DFT results

monoclinic CoGe, (100) surface plane, 5.6 Å thick film
functional: DFT (PBEsol)
calculated bandgap energy: 0.00 eV
observed: bulk CoGe (P213): band gap = 0 eV (metallic, no gap)

TiO2 (No. 62), (010) surface plane, 7.5 Å thick film
functional: hybrid DFT (HSE06)
calculated bandgap energy: 4.90 eV
observed: bulk TiO2 (phase not stated): band gap = 3.1 eV (approximate)